Computed values

| crystal | space group | system | lab value | method | remark | result |
|---|---|---|---|---|---|---|
| CuAu-ordered AgInSe$_2$ | - | - | AgInSe2 (I-42d): volume 27.00 Å³/atom (diffraction) | PET-MAD-S 1.6 (machine-learned potential) | - | cell volume per atom 27.9 A^3/atom |
| ordered WSi$_{0.5}$Ge$_{1.5}$ | #38 | - | - | DFT-LDA | doubtful: it includes the strain energy of another functional's geometry | E$_f$ -0.07 eV per atom |
| InPb | #123 | - | - | HISS | - | cell volume per atom 28.9 A^3/atom |
| In$_4$N$_2$PAs | #82 | -1.5% isotropic strain within the (001) plane | - | PET-OMAD-S (machine-learned potential) | - | strain energy 2.955 meV atom⁻¹; average in-plane stress (tensile positive) -1.563 GPa |
| Pt2Rh | I4/mmm | - | - | r²SCAN | - | product of resistivity and electron mean free path in the ab plane 3.429 10⁻¹⁶ Ω m²; ρλ figure of merit for c-axis transport 3.853 10⁻¹⁶ Ω m² |
| KTaO$_3$ | #221 | (110) in-plane biaxial strain of +1.5%, no out-of-plane cell relaxation | unstrained KTaO3 (Pm-3m): band gap 3.42 eV | TASK | - | computed band gap 3.05 eV |
| Fe$_8$Al | #139 | - | - | mBEEF | doubtful: it includes the strain energy of another functional's geometry | E$_f$ -0.10 eV per atom |
| SrCuSi | #129 | using the SrIrSi cell parameters | - | HSE | - | computed band gap 0.00 eV |
| CuInSn | #166 | - | - | GGA-PBEsol | - | ρλ figure of merit for c-axis transport 10.33 10⁻¹⁶ Ω m² |
| WO3 | Pm-3m | +2.4% biaxial strain in the (111) plane | - | HSE | without LO-TO splitting | highest Γ-point phonon frequency 570 1/cm |
| rhombohedral BiFeO$_3$ | - | -3% isotropic strain within the (0001) plane | - | PBEsol0 | - | minimum optical phonon frequency ω$_{min}$ at the Γ point (imaginary modes negative) 92.06 1/cm |
| AgCu5 | Pmmm | - | - | BEEF-vdW | - | average DOS within approximately ±0.2 eV of the Fermi level 0.293 states/eV per atom |
| Cd2Be4SOTe4 | C2 | - | - | M05-2X | - | computed band gap 3.80 eV |
| cubic GaSb | - | under +3.6% shear between [001] and [110] | - | rev-vdW-DF2 | - | strain energy 4.163 meV atom⁻¹; tangential stress 1.207 GPa |
| TaTi$_2$SiC$_4$ | #156 | - | - | r²SCAN | - | E$_f$ -0.25 eV per atom |
| ScTa3Zr2 | P-62m | - | - | r²SCAN | - | minimum optical phonon frequency ω$_{min}$ at the Γ point (imaginary modes negative) -26.91 1/cm |
| OsGaCl$_6$ | #166 | - | - | r2SCAN+rVV10 | not the ground state | highest spin magnetic moment among all atomic sites 0.688 μB |
| CsAcSeTe | #160 | -2.4% strain applied along the [0001] axis | - | GGA-PBEsol | - | minimum optical phonon frequency ω$_{min}$ at the Γ point (imaginary modes negative) 51.51 1/cm |
| PbSn$_5$Se$_6$ | #12 | - | - | r²SCAN | - | cell volume per atom 27.6 A^3/atom |
| anatase TiO2 | I41/amd | - | TiO2 (rutile, P42/mnm): Poisson's ratio 0.28, longitudinal speed of sound 9.26 km/s (polycrystal, Hill average from single-crystal data), transverse speed of sound 5.137 km/s (single crystal, 298 K, Hill average from single-crystal constants, ultrasonic pulse), Debye temperature 752 K (350 to 700 K, calorimetric, average from high-temperature heat capacity, heat capacity Debye fit) | GGA-PBEsol | - | elastic stiffness constant C$_{44}$ 45.51 GPa; isotropic Poisson ratio (VRH) 0.363; polycrystalline longitudinal sound velocity 8.274 km/s; polycrystalline shear wave velocity 3.833 km/s; Debye temperature derived from elastic moduli 571.9 K |
| MgSiPBi | I212121 | - | - | r2SCAN+D4+SOC | - | cell volume per atom 25.8 A^3/atom |
| CuAgB$_2$S$_4$ | #82 | -1.2% isotropic strain within the (100) plane | - | r2SCAN+D4 | - | cell volume per atom 14.8 A^3/atom |
| La2Ge2Se | R-3m | at 2 GPa | - | mBEEF | - | computed band gap 0.00 eV |
| Ba$_3$CdO$_4$ | #65 | - | - | PBEsol+D3 | - | minimum optical phonon frequency ω$_{min}$ at the Γ point (imaginary modes negative) -106.1 1/cm |